Crystal, Space group, System, observed, Theory, Remark, Result
trigonal Ti6C5N, "P-3m1, no. 164", on the lattice of Zr6C5N, -, DFT (PBEsol), -, density of states within about 0.4 eV of the Fermi energy 0.249 states/eV per atom
trigonal MgGeN2, "P3m1, no. 156", -0.5% biaxial strain in the (0001) plane, -, PBE+D3(BJ), -, atomic volume 12.0 Å^3/atom
rhombohedral ordered PdGe0.25Si0.75, "R3, no. 146", -, -, DFT (PBE), -, E_form -0.35 eV per atom
monoclinic ordered Hf0.25Ti0.75O2, "Cm, no. 8", -2.25% biaxial strain in the (001) plane, -, GLLB-SC, -, electron effective mass m* 1.36 m0
HfSi7C8, R3m, -, -, DFT (r2SCAN), -, calculated energy gap 1.34 eV
trigonal InAl2N2As, "P3m1, no. 156", -, -, DFT (PBEsol), -, E_form -0.76 eV per atom
trigonal Cd2ZnSe3, "P3m1, no. 156", -0.75% biaxial strain in the (11-20) plane, -, DFT (PBEsol), -, (11-20) out-of-plane strain 0.832 %
tetragonal SrTiO3, "I4/mcm, no. 140", -, "band gap = 3.2 eV (single crystal, 4.2 K, spectroscopic ellipsometry)", AM05+U, -, calculated minimum direct band gap 2.285 eV
orthorhombic ordered GeS0.5Se0.5, "Pmn21, no. 31", -1% uniaxial strain along [100], -, rev-vdW-DF2, -, "strain energy 0.211 meV per atom; σ (uniaxial, tension positive) -0.449 GPa"
Sc2In2BN5, R3m, -, -, DFT (PBEsol), -, calculated minimum direct band gap 1.369 eV
hexagonal HfMoN2, "P-6m2, no. 187", -, -, MACE-MPA-0 (machine-learned potential), -, C44 102.2 GPa; VRH Poisson's ratio 0.305; longitudinal wave velocity of the polycrystalline aggregate 6.270 km s⁻¹; transverse sound velocity vt of the polycrystalline aggregate 3.320 km s⁻¹; Debye temperature from elastic constants 496.2 K
monoclinic ScNbMo2, "P2/m, no. 10", -, -, DFT (r2SCAN), -, atomic volume 17.3 Å^3/atom
W3MoTe8, Pm, +3% biaxial strain in the (001) plane, -, PBE+D3(BJ), -, d_max from W to its first coordination shell 2.939 angstrom; (001) out-of-plane strain -2.907 %
trigonal HfNbN2, "P3m1, no. 156", on the lattice of TiNbN2, -, DFT (LDA), -, mean NN distance 1.951 angstrom; mean Hf-site bond distance (CN = 4) 1.996 angstrom
SrPt2BiP, I4mm, -, -, MS2, doubtful: it includes the strain energy of another functional's geometry, E_form -0.53 eV per atom
Sb2Se2Te, -, "two-dimensional structure, +3% biaxial strain in its plane", -, DFT (LDA), -, frequency of the lowest Γ-point optical mode (negative values denote imaginary frequencies) 54.55 cm⁻¹
CuAlSb4O12, P2/m, -, -, PBE+U, -, net magnetic moment μ 0.01 μB/atom
trigonal SnGe11, "P3m1, no. 156", -, -, DFT (r2SCAN), doubtful: it includes the strain energy of another functional's geometry, E_form 0.05 eV per atom
orthorhombic Hf3MoN2, "Amm2, no. 38", -, -, DFT (PBE), -, density of states within about 0.2 eV of the Fermi energy 0.483 states/eV per atom
cubic NbFeSb, "F-43m, no. 216", -, -, DFT (PBEsol), -, isotropic shear modulus μ (Hill approximation) 87.18 GPa; E_VRH 225.9 GPa; C11 341.5 GPa; C12 105.2 GPa; C44 71.01 GPa
Hg2Sn, Fm-3m, -, -, r2SCAN+rVV10, -, atomic volume 27.6 Å^3/atom
ZrSnS2Se2, -, "sheet, +1% biaxial strain in its plane", -, DFT (PBE), -, EA 6.19 eV
orthorhombic ordered Zr0.5Ti0.5O2, "Cmmm, no. 65", "-2.4% biaxial strain in the (100) plane, other dimensions held", "unstrained Zr0.5Ti0.5O2 (alloy, Pbcn): band gap = 3.65 eV (diffuse reflectance at room temperature)", GW (G0W0 from PBEsol), -, calculated minimum direct band gap 3.954 eV
Cd4ZnHgSe2Te4, P3m1, -, -, PET-OMAD-S (machine-learned potential), without LO-TO splitting, highest phonon wavenumber at q = 0 (without LO–TO splitting) 189 cm⁻¹
rhombohedral InGaO3, "R32, no. 155", -, "InGaO3 (β-Ga2O3 type, C2/m): band gap = 3.3 eV (approximate)", DFT (LDA), -, calculated minimum direct band gap 2.008 eV
Ti3VO8, P-4m2, -3% uniaxial strain along [001], -, DFT (LDA), "doubtful: the average over energy may be far from the value at the Fermi level itself, and can even change the other way", density of states within about 0.4 eV of the Fermi energy 0.247 states/eV per atom; spin polarization near EF 79.46 %
CsCl-type IrAl, -, at 2 GPa, -, DFT (LDA), -, mean Fermi velocity ⟨vF⟩ 4.748 10⁵ m/s
hexagonal CaPd5, "P6/mmm, no. 191", "+1.6% biaxial strain in the (0001) plane, other dimensions held", -, SevenNet-0 (machine-learned potential), without LO-TO splitting, highest phonon wavenumber at q = 0 (without LO–TO splitting) 228 cm⁻¹
trigonal ordered Sn0.375Ge0.375Si0.25, "P3m1, no. 156", at 1.5 GPa, -, GFN1-xTB (tight binding), -, atomic volume 26.2 Å^3/atom
VSn2S6, P-3m1, at 3 GPa, -, hybrid DFT (HSE06), -, highest spin moment of any atom 1.204 Bohr magnetons
L10 CoPt, P4/mmm, -, "CoPt (phase not stated): Young's modulus = 196.13 GPa (tempered after quenching, partly ordered)", DFT (PBEsol), -, density of states within about 0.2 eV of the Fermi energy 1.097 states/eV per atom; mean Fermi velocity ⟨vF⟩ 3.960 10⁵ m/s; spin polarization near EF -61.56 %; isotropic shear modulus μ (Hill approximation) 126.3 GPa; E_VRH 324.6 GPa; C11 485.8 GPa
Cd4SeTe3, Pmm2, -3% biaxial strain in the (100) plane, -, HSE06@PBE, -, calculated minimum direct band gap 1.167 eV